crystal; space group; functional; volume [Å³/atom]; measured
PdPt2RhSe4I2F2; #1; rev-vdW-DF2; 24.1; -
BaZn2O3; Cmc21; r2SCAN+rVV10; 14.7; -
SrRhAl4; #125; r2SCAN; 22.7; -
KLiBa2B12Se2; #44; r2SCAN; 14.1; -
LaZr2N3; #71; r2SCAN; 13.9; -
CuSbSe; #31; r2SCAN; 21.4; -
akimotoite (magnesium metasilicate); #148; r2SCAN; 8.8; volume 8.75 Å³/atom (diffraction)
Ni5Cu10C2; #156; r2SCAN; 10.6; -
RhB (rhodium monoboride); #62; r2SCAN; 9.7; -
AgZn16Ge8Si8As31; P1; r2SCANh; 22.0; -
Lu2YC; #156; r2SCAN+D4; 23.6; -
LiCa2YSeS3; Pnma; r2SCAN; 23.0; -